With DFT-PBEsol, we obtain for ordered Mg0.25Zn0.75S0.5Se0.5 (R3m, rhombohedral) (uniaxially strained by -1% along [0001]) a calculated min. direct gap of 1.467 eV.
With DFT-PBEsol, we obtain for Pb3SnLa4O4 (I4mm, tetragonal) (remark: without LO-TO splitting) a highest phonon wavenumber at q = 0 (without LO–TO splitting) of 497 cm⁻¹.
Calculations on K2Al2SeS3 (P1) with PBE0 yield a calculated band gap of 4.90 eV.
With r2SCAN-L, we obtain for WP (P-6m2, hexagonal) an average volume per atom of 14.6 Å3/atom. Experiment gives WP (Pnma) a volume of 14.39 Å³/atom (diffraction).
With evGW0@r2SCAN, we obtain for Mg3ZnSe3Te (Pm) a calculated band gap of 3.60 eV.
With DFT-r2SCAN, we obtain for Ru2AlSi2 (P-3m1) a mass density of 6.629 g/cc, an average distance from each atom to its closest neighbor of 2.396 Å, an a-axis length of 4.099 Å, a cell length c of 4.911 Å and a mean bond length between the Ru site and its 11 nearest neighbours of 2.607 Å.
Calculations on CuNiS2 (P-4m2, tetragonal) with r2SCAN+rVV10 yield an average volume per atom of 16.8 Å3/atom.
Calculations on RuNb3N4 (P-3m1, trigonal) with DFT-PBEsol (remark: without LO-TO splitting) yield a highest phonon wavenumber at q = 0 (without LO–TO splitting) of 586 cm⁻¹.